DFT results

Measurements on CaBi2 (Cmcm) find a volume of 30.82 Å³/atom (diffraction). Calculations on orthorhombic CaBi$_{2}$ (No. 63) with revTPSS yield an average volume per atom of 30.4 Å^3/atom.

When Ba0.6Sr0.4TiO3 (alloy, Pm-3m) is measured, the smallest direct gap is 3.55 eV (film, optical transmission). Calculations on monoclinic ordered Ba$_{0.6}$Sr$_{0.4}$TiO$_{3}$ (No. 12) with HSE06+D3 yield a computed minimum direct band gap of 3.49 eV.